DFT results

DFT (r2SCAN) run on V2NiH6 [C2/m] finished: compression modulus = 135 GPa
DFT (r2SCAN) run on C14 FeBe₂ finished: net spin moment = 0.71 Bohr magnetons per atom [measured: net moment 0.647 μB/atom (at 5 K, by magnetisation measurements)]
a learned potential, quasi-harmonic to first order, on a structure that the potential relaxed and DFT didn't run on LiFeAsO₄ [C222₁] finished: αc (300 K, MLIP) = 2.6 10⁻⁶/K
hybrid DFT (HSE06) run on tetragonal CsAuBr₃ perovskite finished: calculated energy gap = 0.74 eV [measured: band gap 1.6 eV]
DFT (r2SCAN) run on YCr₂ZrO₆(102) surface [P2₁] finished: surface energy σ = 1.12 J m⁻²
DFT (r2SCAN) run on AlB2-type NbB₂ [P6/mmm], spin polarization neglected finished: crystallographic density Dx = 6.87 g/cc, cohesive energy per atom = 7.03 eV atom⁻¹, DOS at the Fermi level = 0.33 per eV per atom [measured: NbB2 (hexagonal, P6/mmm): density 6.97 g/cm³, cohesive energy 7.05 eV per atom (atomization energy from thermochemical data at 298 K)]
DFT (r2SCAN) run on Ru₄As₃ [Pnma] finished: compression modulus = 203 GPa
DFT (r2SCAN) run on CrIrSi₂ [Pmn2₁] finished: net spin moment = 0.00 Bohr magnetons per atom
r2SCAN+rVV10 run on LaNbS₄ [P2₁/c] finished: crystallographic density Dx = 4.43 g/cc, signed distance to the hull of all other phases (positive above) = 117 meV/atom, cohesive energy per atom = 5.47 eV atom⁻¹
DFT (r2SCAN) run on Nb2O5 [Pmmn], no spin finished: crystallographic density Dx = 4.49 g/cc, cohesive energy per atom = 6.75 eV atom⁻¹ [measured: Nb2O5 (phase not stated): density 4.47 g/cm³ (theoretical (fully dense)), cohesive energy 6.85 eV per atom (atomization enthalpy at 298 K, from measured heats, thermochemical cycle)]
DFT (r2SCAN) run on Mn2Ir2Al [I4/mmm], (110) surface finished: surface energy σ = 2.19 J m⁻²
DFT (PBEsol) run on NiPd2CuAu4 [P4/mmm], (112) surface finished: electron work function = 5.29 eV